Computed values

[SevenNet-l3i5 (machine-learned potential)] L12 Ni3Ge in Pm-3m, Ga substituting for Ge, 1 in 8: ΔE_sub = -0.10 eV
[r2SCAN+D3(BJ)-ATM] P10 Si7 Sr1 in P1, triclinic, point defect Ge_{P} (site 3 of 10), on 1 of 20 sublattice sites: net spin magnetization integrated over the cell = 1 μ_B, maximum local spin moment = 0.246 μ_B
[r²SCAN] TaCrGaC in P-3m1, (11-20) surface, 4.5 Å film: D(E) averaged from about 0.2 eV below to about 0.2 eV above E_F = 0.478 states/eV per atom, spin polarization around the Fermi energy = 25.56 %
[SevenNet-0 (machine-learned potential)] Ge2 O8 Sc1 Ta1 in I-4m2, tetragonal, neutral point defect V_{Ge} (site 1 of 2), 24-atom cell, μ_i = μ_i(pure element): formation energy E_f = 10.17 eV
[PET-OMat-S (machine-learned potential)] Mn1 Sb1 Ti1 in Pnma, orthorhombic: volume per atom = 17.5 Å³ per atom
[rev-vdW-DF2] Ag8 Ga4 Sr1 in C2/m, monoclinic, neutral point defect V_{Ag} (14-fold site), 26-atom cell, μ_i = μ_i(pure element) (remark: doubtful: it includes the strain energy of another functional's geometry): formation energy E_f = 0.57 eV
[r²SCAN] LaScV2O8 in I-4m2: Voigt–Reuss–Hill shear modulus = 44.45 GPa, isotropic Young's modulus in the Voigt–Reuss–Hill (VRH) scheme = 119.8 GPa, mixing energy relative to LaVO4 and ScVO4 in the I41/amd structure = 62.72 meV/atom, VRH Poisson's ratio = 0.347, polycrystalline P-wave velocity = 6.687 km s⁻¹, v_t (polycrystal) = 3.237 km s⁻¹
[PBEsol] Ag1 Au1 Ti4 in P4/mmm, tetragonal, neutral point defect Au_{Ti} (next to 4 Au and 8 Ti), 24-atom cell, μ_i = μ_i(pure element): formation energy E_f = 0.31 eV
[r²SCAN] C1 Hf8 N7 in P2/m, monoclinic, neutral point defect V_{Hf} (site 4 of 4), calculated in a cell of 32 atoms: mean outward NN displacement Δr around the defect = 0.102 angstrom, greatest distance moved by any host atom = 0.122 angstrom
[LDA] chalcopyrite AgAlSe2 in I-42d, S substituting for Se, 1 in 16 (remark: doubtful: it includes the strain energy of another functional's geometry): ΔE_sub = -0.52 eV
[r²SCAN] Au1 Hf2 N1 in P63/mmc, hexagonal, point defect Ag_{Au}, on 1 of 8 sublattice sites: D(E) averaged from about 0.4 eV below to about 0.4 eV above E_F = 0.424 states/eV per atom
[r²SCAN] nickel selenate (NiSeO4) in Cmcm, orthorhombic: unit-cell parameter a = 5.422 angstrom, unit-cell parameter b = 8.136 angstrom, cell length c = 6.303 angstrom; vs experimental value: a = 5.406, b = 8.095, c = 6.351 Å (diffraction, on the paper's own axes)
[MACE-MPA-0 (machine-learned potential)] Mo1 Se5 Te3 W3 in P1, triclinic, neutral point defect V_{W} (next to 3 Se and 3 Te), 24-atom cell, μ_i = μ_i(pure element) (remark: doubtful: it includes the strain energy of another functional's geometry): formation energy E_f = 2.58 eV
[r²SCAN] ordered Si0.5Ge0.5 in R3m, rhombohedral, neutral point defect V_{Si} (site 2 of 8), Si-rich case, periodic cell with 48 atoms (remark: doubtful): formation energy E_f = 3.16 eV
[r²SCAN] Cd1 Ga4 P4 Se1 in Cm, monoclinic: volume per atom = 21.6 Å³ per atom
[AM05] Y2PdAs2 in P63mc: D(E) averaged from about 0.4 eV below to about 0.4 eV above E_F = 0.245 states/eV per atom
[WC] P3 Pd6 Y2 in P31m, trigonal, neutral point defect Y_{Pd} (3-fold site), calculated in a cell of 33 atoms: D(E) averaged from about 0.4 eV below to about 0.4 eV above E_F = 0.441 states/eV per atom
[r²SCAN] Nb3Cr in Fm-3m, (110) surface, 11.2 Å film: average distance from each atom to its closest neighbor = 2.679 angstrom, extent of the slab's atomic coordinates along the surface normal = 9.130 angstrom, shortest interatomic contact = 2.566 angstrom
[r2SCAN+SOC] CaGa3Al in I4mm, (100) surface, 13.0 Å film: D(E) averaged from about 0.2 eV below to about 0.2 eV above E_F = 0.281 states/eV per atom
[r2SCAN+SOC] (001)-oriented Ge1 S2 Sc3 surface in Immm, orthorhombic, 22.3 Å thick film: D(E) averaged from about 0.2 eV below to about 0.2 eV above E_F = 0.331 states/eV per atom
[PBEsol] TaRh2Al in I4/mmm, (100) surface, 4.0 Å film: D(E) averaged from about 0.2 eV below to about 0.2 eV above E_F = 1.180 states/eV per atom
[LDA] Ta3VCr7Al in P3m1, neutral Ta vacancy (next to 1 Al, 12 Cr and 3 Ta), 36-atom cell, from the pure elements (remark: doubtful: it includes the strain energy of another functional's geometry): formation energy E_f = 5.34 eV
[r2SCAN+D3(BJ)] Hf1 S2 Se2 V1 in Pm, monoclinic: magnetic moment = 0.18 μ_B/atom
[r2SCAN+rVV10] (110)-oriented Co1 Ni1 Zn1 Zr1 surface in F-43m, cubic, 8.5 Å thick film: D(E) averaged from about 0.2 eV below to about 0.2 eV above E_F = 0.665 states/eV per atom
[optPBE-vdW] Al2 Pt3 Zr1 in P63/mmc, hexagonal, point defect Si_{Al}, on 1 of 12 sublattice sites: ΔE_sub = 1.07 eV
[TM] Hf2Sn2S5Te3 in Cm, neutral Sn interstitial, 36-atom cell: D(E) averaged from about 0.4 eV below to about 0.4 eV above E_F = 0.215 states/eV per atom
[HSE06] Nb2Mo in I4/mmm (remark: doubtful: it includes the strain energy of another functional's geometry): formation energy from the elements = -0.11 eV/atom
[HSE06] BeO in Pm-3n, neutral O interstitial, 48-atom cell: greatest distance moved by any host atom = 0.691 angstrom
[r²SCAN] Ge5Si5C2 in P1, Ga substituting for Si (site 5 of 5), 1 in 10: unit-cell parameter a = 3.615 angstrom, unit-cell parameter b = 6.484 angstrom, cell length c = 9.733 angstrom, average nearest-neighbor distance at the 3-coordinate dopant site = 2.185 angstrom, volume change per atom = 0.324 %
[r2SCAN+rVV10] Co1 I3 in C2/m, monoclinic, neutral point defect H_{i}, calculated in a cell of 32 atoms: greatest distance moved by any host atom = 0.459 angstrom
[r²SCAN] Hf1 N1 Zr3 in Pm-3m, cubic: bulk modulus = 143 GPa
[PBEsol] (100)-oriented Cl1 Na1 O2 surface in C2/c, monoclinic, 14.5 Å thick film: surface energy σ = 0.19 J m⁻²